When digallium pentatelluride (I4/m) is calculated with HSEsol, the calculated VBM–CBM gap is 1.46 eV. In the lab, Ga2Te5 (I4/m) shows a smallest direct gap of 1.36 eV (film, optical absorption corrected for scattering).

When Zr3RhO (Cmcm) is calculated with r²SCAN+rVV10, the calculated VBM–CBM gap is 0.00 eV.

When lanthanum borate (Pnma) is calculated with G0W0 with spin-orbit coupling, the calculated VBM–CBM gap is 8.35 eV.

We ran DD-r²SCANH with spin-orbit coupling on Rh2O3(II)-type gallium(III) oxide and found that its calculated VBM–CBM gap is 5.39 eV. Experimentally, Ga2O3 (β, C2/m) has a band gap of 4.85 eV.

When ZrNbO4 (C2/m) is calculated with evGW0, the calculated VBM–CBM gap is 1.33 eV.

When zinc cyanamide (I-42d) is calculated with an optimally tuned hybrid with spin-orbit coupling, the calculated VBM–CBM gap is 6.01 eV. When it is measured, the band gap is 4.32 eV (indirect gap).

We ran HSE06 hybrid DFT on NaV3O8 (P21/m) and found that its calculated VBM–CBM gap is 3.02 eV.

When Ba2HfO4 (I4/mmm) is calculated with HSE06 hybrid DFT, the calculated VBM–CBM gap is 4.85 eV.